LiMgPdSn-type TiFeCoAl by r2SCAN+rVV10 -> computed band gap 0.44 eV
Al1 Cd1 Sb1 Te1 (R3m) by HSE06 -> computed band gap 1.75 eV
Ni1 Zn2 (P4/mmm) by r2SCAN -> computed band gap 0.00 eV
defect chalcopyrite ZnGa2Se4 by DD-r2SCANH with spin-orbit coupling -> computed band gap 2.78 eV; vs observed: band gap 2.47 eV (powder, 295 K, diffuse reflectance)
Sb16 Sc1 Si7 Zn8 (I-4) by HSEsol -> computed band gap 0.00 eV
Sr16BiSc15O40 (Cm), start: r²SCAN by GW (G0W0 from r2SCAN) -> computed band gap 5.00 eV
Co1 In1 La4 (C2/m) by r2SCAN+rVV10 -> computed band gap 0.00 eV
Ag3AsO4 (P-43n) by HSE06 -> computed band gap 1.24 eV; vs observed: band gap 1.55 eV (powder, diffuse reflectance)
ordered Cd0.5Zn0.5SiP2 (I-4) by HSE06 -> computed band gap 2.11 eV
B2 O6 Rb1 Ta1 (Pmn2_1) by HSE06+D3 -> computed band gap 5.23 eV
Ge2 Li1 P3 (Cmc2_1) by G0W0 with spin-orbit coupling -> computed band gap 1.80 eV
O2 Sr1 Zn1 (Pnma) by DD-RSH-CAM with spin-orbit coupling -> computed band gap 5.31 eV; vs observed: O2 Sr1 Zn1 (Pnma): band gap 3.95 eV (nanostructure, optical absorption edge)
Bi2 Pb4 Se7 (R-3m) by HSE06 -> computed band gap 0.89 eV
C4H4I2 (P-1) by HSE06 -> computed band gap 3.47 eV
Ag1 Ga1 Se4 Zn2 (I-42m) by HSE06 -> computed band gap 1.89 eV
In1 Li3 Nb8 O22 (P1) by r2SCANh -> computed band gap 1.87 eV